First-principles data

WAl5 in P6322, Re substituting for W, 25% Re
functional: DFT (LDA)
density of states within about 0.4 eV of the Fermi energy: 0.203 states/eV per atom

Fe₃Pt in P6₃/mmc
functional: DFT-r2SCAN
density of states within about 0.4 eV of the Fermi energy: 0.791 states/eV per atom
spin polarisation near the Fermi level: -65.39 %
maximum site-projected spin moment: 3.075 μ_B
measured: Fe3Pt (Pm-3m): ordered moment 2.7 μB (for Fe)

delta-Pd2Al3 in P-3m1, Pb substituting for Pd, 8.33% Pb
functional: HISS
density of states within about 0.4 eV of the Fermi energy: 0.157 states/eV per atom

Nb2CSe2 in P-3m1
functional: rVV10
density of states within about 0.4 eV of the Fermi energy: 0.256 states/eV per atom

Cu₁₁SbAs₄Se₁₆ in P1
functional: DFT-r2SCAN
density of states within about 0.4 eV of the Fermi energy: 0.438 states/eV per atom

B2 NiAl in Pm-3m
functional: DFT-PBEsol
density of states within about 0.4 eV of the Fermi energy: 0.428 states/eV per atom

CaMnSb₂ in P4/nmm, Mn_Sb[0] (4-fold site), 32 atoms/cell
functional: r²SCAN+rVV10
remark: not the ground state; doubtful
density of states within about 0.4 eV of the Fermi energy: 0.382 states/eV per atom
total spin moment per cell: 39.53 μ_B

MgAuSb in I4̄m2, -2% biaxial strain in the (001) plane
functional: LDA+SOC
density of states within about 0.4 eV of the Fermi energy: 0.175 states/eV per atom

AgIn5 in I4/mcm, Pb substituting for In (9-fold site), 1 in 20
functional: r²SCAN+SOC
density of states within about 0.4 eV of the Fermi energy: 0.407 states/eV per atom

Pd₂AuZn₃ in P4/mmm, Pd_Au[0], 24 atoms/cell
functional: r²SCAN-L
density of states within about 0.4 eV of the Fermi energy: 0.304 states/eV per atom

MoV₃S₈ in P1, As_S (site 5 of 8), 1 out of 16
functional: rVV10
density of states within about 0.4 eV of the Fermi energy: 0.570 states/eV per atom
spin polarisation near the Fermi level: 0.91 %
total spin moment per cell: 3.628 μ_B
maximum site-projected spin moment: 0.855 μ_B

Ta₆WC₇ in C2/m
functional: TASK
density of states within about 0.4 eV of the Fermi energy: 0.317 states/eV per atom

PdAl6Ge2 in P31m, neutral H interstitial, 27-atom cell
functional: optB88-vdW
density of states within about 0.4 eV of the Fermi energy: 0.287 states/eV per atom

1T-PtSe₂ in P3̄m1, Rh_Pt, 1 out of 9
functional: r²SCAN+D3(BJ)
density of states within about 0.4 eV of the Fermi energy: 0.172 states/eV per atom

Mo₂C in P3̄1m, Ti_Mo, 1 out of 18
functional: TM
density of states within about 0.4 eV of the Fermi energy: 0.613 states/eV per atom

La2VRh3As4 in C222
functional: DFT-r2SCAN
density of states within about 0.4 eV of the Fermi energy: 0.463 states/eV per atom
spin polarisation near the Fermi level: 8.59 %
maximum site-projected spin moment: 2.218 μ_B